Calculated properties

| formula | space group | system | method | remark | result | experimental value |
|---|---|---|---|---|---|---|
| Si3Ge5 | P-43m | - | HSE03 | - | computed band gap 0.7 eV | - |
| SnPtTe4 | P2/m | Sb substituting for Sn, 1 in 4 | rev-vdW-DF2 | - | density of states within about 0.4 eV of the Fermi energy 0.424 states/eV per atom | - |
| Ti8C5 | R-3m | F substituting for C (site 3 of 3), 1 in 10 | PBEsol | - | a-axis lattice constant 6.102 angstrom; cell parameter along the c axis 14.65 angstrom; mean dopant-site bond length (CN = 6) 2.241 angstrom; per-atom volume change ΔV/V0 0.390 % | - |
| TaMo3CN3 | P3m1 | - | PBE | - | ΔHf -0.5 eV per atom | - |
| HfSiO4 | P-6m2 | - | HSE06 | - | computed widest band gap in the vicinity of the Fermi level 6.324 eV; computed HOMO-LUMO gap 6.324 eV | HfSiO4 (amorphous): band gap 6.0 eV |
| Ga4Se3S | P3m1 | Ge substituting for Ga (site 1 of 4), 1 in 16 | PBE+D3(BJ) | - | a-axis lattice constant 3.751 angstrom; cell parameter along the c axis 15.88 angstrom; mean dopant-site bond length (CN = 4) 2.530 angstrom; per-atom volume change ΔV/V0 0.395 % | - |
| Al2PAs | R3m | - | LDA | - | electron band mass 0.31 mₑ | - |
| YSc2N3 | C2/m | (010)-oriented surface, thickness t = 9.9 Å | RPBE | - | ionization energy 2.4 eV | - |
| Sr3Ge2As4 | P2_1/c | selenium at the arsenic position (SeAs) (site 2 of 4), on 1 of 16 sublattice sites | PBEsol | - | a-axis lattice constant 7.587 angstrom; lattice parameter b 18.37 angstrom; cell parameter along the c axis 7.457 angstrom; average distance from the dopant site to its nearest neighbor 2.605 angstrom; per-atom volume change ΔV/V0 -0.096 % | - |
| Rb2KAsCl3F3 | Fmm2 | - | r²SCAN | - | mass density 2.953 g/cm^3; average nearest-neighbor distance 2.477 angstrom; a-axis lattice constant 8.877 angstrom; lattice parameter b 10.99 angstrom; cell parameter along the c axis 10.33 angstrom; average F nearest-neighbor distance 1.946 angstrom | - |
| Li2Sr2CTe | Pmn21 | (100) surface, 8.2 Å film | PBEsol | - | average nearest-neighbor distance 2.415 angstrom; slab thickness between the outermost nuclei 7.915 angstrom; shortest interatomic contact 2.048 angstrom | - |
| TiSn3S7Se | - | Sb substituting for Sn (next to 5 S and 1 Se) in a sheet, 11.1% Sb | PBE | - | vertical height h between the lowest and highest atoms 3.101 angstrom; mean dopant-site bond length (CN = 6) 2.588 angstrom; relative variation of the area per atom 0.025 % | - |
| AlN | Fm-3m | silicon at the aluminum position (SiAl), on 1 of 27 sublattice sites | PBEsol | doubtful | total magnetic moment per cell 0.481 μB; maximum site-projected spin moment 0.102 μB | - |
| ordered In0.5Ga0.5Se0.5Te0.5 | P3m1 | antimony at the tellurium position (SbTe) (next to 3 Ga), on 1 of 8 sublattice sites | PBE+D3(BJ) | - | a-axis lattice constant 4.059 angstrom; cell parameter along the c axis 16.46 angstrom; mean dopant-site bond length (CN = 3) 2.632 angstrom; per-atom volume change ΔV/V0 -1.096 % | - |
| ordered Hf0.5Ti0.5Si2 | F222 | (110)-oriented surface, thickness t = 4.3 Å | PBE | - | surface energy per unit area 1.8 J m⁻² | - |
| wurtzite GaP | - | (11-20)-oriented surface, thickness t = 7.7 Å | PBEsol | - | computed band gap 1.7 eV | GaP (wurtzite, P63mc): band gap 2.13 eV (nanostructure, 4 K) |
| ordered Zr0.5Ti0.5H | Pmmm | - | PBE+rVV10L | - | density of states within about 0.4 eV of the Fermi energy 0.604 states/eV per atom | - |
| ordered GaP0.4Sb0.6 | Imm2 | - | LDA | - | ΔHf -0.2 eV per atom | - |
| B20 PtGa | - | (001)-oriented surface, thickness t = 5.0 Å | PBE | - | surface energy per unit area 1.0 J m⁻² | - |
| ordered Ge0.25Si0.75O2 | Pmmm | neutral oxygen vacancy (VO) (site 4 of 4), 36-atom simulation cell, with respect to the elemental phases | PBE | - | formation energy 6.3 eV | - |
| NiAsSe | P2_13 | (001)-oriented surface, thickness t = 11.8 Å | PET-OMat-S (machine-learned potential) | - | surface energy per unit area 0.4 J m⁻² | - |
| ordered Mg0.125Zn0.875S0.75Se0.25 | P3m1 | - | PBEsol | - | ΔHf -0.8 eV per atom | - |
| LiBiF6 | R-3 | neutral interstitial lithium (Li_i), cell size N_atoms = 32 | HSE06@PBE | - | computed widest band gap in the vicinity of the Fermi level 5.502 eV; computed HOMO-LUMO gap 1.117 eV; total magnetic moment per cell 0.986 μB; maximum site-projected spin moment 0.201 μB | - |
| ScAlN2 | R-3m | - | RPBE | - | computed widest band gap in the vicinity of the Fermi level 0.806 eV; computed HOMO-LUMO gap 0.806 eV | - |
| Ge2N2O | Cmc2_1 | neutral oxygen vacancy (VO), 30-atom simulation cell, with respect to the elemental phases | SevenNet-l3i5 (machine-learned potential) | - | formation energy 3.3 eV | - |
| HgCd2S2Se | P3m1 | indium at the cadmium position (InCd) (next to 1 S and 3 Se), on 1 of 8 sublattice sites | PBE | - | computed widest band gap in the vicinity of the Fermi level 0.244 eV; computed HOMO-LUMO gap 0.000 eV | - |
| Pb4SSeTe2 | P-1 | - | HSE06 | - | computed widest band gap in the vicinity of the Fermi level 1.192 eV; computed HOMO-LUMO gap 1.192 eV | - |
| zinc-blende HgSe | F-43m | - | HSE06 | - | computed band gap 0.0 eV | band gap 0.0 eV (zero-gap material) |
| KAuCl4 | P21/c | Zn substituting for Au (site 2 of 2), 1 in 4 | PBEsol | doubtful: it includes the strain energy of another functional's geometry | ΔE_sub -0.8 eV | - |
| TiNiSi2 | Pmn21 | (100) surface, 3.8 Å film | r²SCAN+rVV10 | - | electron work function 4.6 eV | - |
| VO2 | - | (100) film, about 9 Å thick, with Se for the outermost O | RPBE | - | net spin moment 0.4 μ_B/atom | - |
| LaAgO2 | R-3m | - | PBEsol | - | computed lowest direct band-gap energy E_dir 2.978 eV | - |